First-principles data

According to HSE06 hybrid DFT, a sheet of BN in P-6m2 (1 layer) has a theoretical E_g of 5.62 eV. In experiments on BN (P-6m2), the optical gap is 6.1 eV (film, 1 layer, 10 K, deep-UV reflectance and photoluminescence). According to HSE06+D3(BJ), a nanosheet of Sn2GeSe6 in C2/m (thickness 1 layer) has a theoretical E_g of 1.00 eV. At the vdW-DF-cx level, ordered Ba0.5Sr0.5Hf0.5Ti0.5O3 in Pmmm (remark: doubtful: the cell and its end members may not have kept one structure) shows an E_mix (ref. BaSrTi2O6 and BaSrHf2O6, both Amm2) of 13.42 meV atom⁻¹. According to GGA-PBEsol, ordered Zr0.5Ti0.5O2 in I4_1/a has a crystallographic density D_x of 5.288 g/cc, a mean NN distance of 1.895 Å, an a of 4.950 Å, a c-axis lattice parameter of 10.41 Å, a mean separation ⟨d⟩ between zirconium and its 4 closest neighbors of 2.141 Å and a mean separation ⟨d⟩ between titanium and its 4 closest neighbors of 1.846 Å. When Zr0.5Ti0.5O2 (orthorhombic, Pbcn) is measured, the density is 5.06 g/cm³. According to r2SCAN meta-GGA, a neutral H interstitial in GeSi5N8 in I-4 (56-atom cell, from the pure elements) (remark: doubtful: a missing or small moment may come from starting with too little spin, or none) has a formation enthalpy of 3.33 eV. According to HSE06@PBE, a (010)-oriented surface of ordered CdS0.25Se0.75 in Cm (thickness t = 4.3 Å) has an ionization potential of 6.58 eV. According to GGA-PBEsol, the (11-20) surface of TaPbSe2 in P-6m2 (3.4 Å film) (remark: doubtful) has an average DOS within approximately ±0.2 eV of the Fermi level of 0.607 states/eV per atom. According to GGA-PBEsol, orthorhombic dinickel silicide has a formation energy of -0.63 eV atom⁻¹. Experiment gives it a formation enthalpy of -0.455 eV/atom (anti-PbCl2 type, low-temperature form, 298 K). At the DFT-LDA level, a (100)-oriented surface of hafnium(IV) oxide (HfO2) in Pca2_1 (thickness t = 7.8 Å) shows an ionization potential of 7.41 eV. According to DFT-LDA, Na3Pb2 in Cmmm has a softest optical mode frequency at q = 0 (negative if unstable) of 42.14 1/cm. At the r2SCAN meta-GGA level, the (0001) surface of MoSnSi in P3212 (4.7 Å film) shows a surface energy σ of 1.15 J m-2. At the GGA-PBEsol level, a substitutional Li impurity at the Cu site (Li(Cu)) (next to 9 Cu and 3 Ni) in NiAgCu2 in P2_1/m (with 25% lithium) shows an a of 4.568 Å, a lattice parameter b of 2.633 Å, a c-axis lattice parameter of 8.544 Å, a mean distance between the dopant and its 12 nearest neighbours of 2.573 Å and a volumetric strain based on volume per atom of 1.066 %.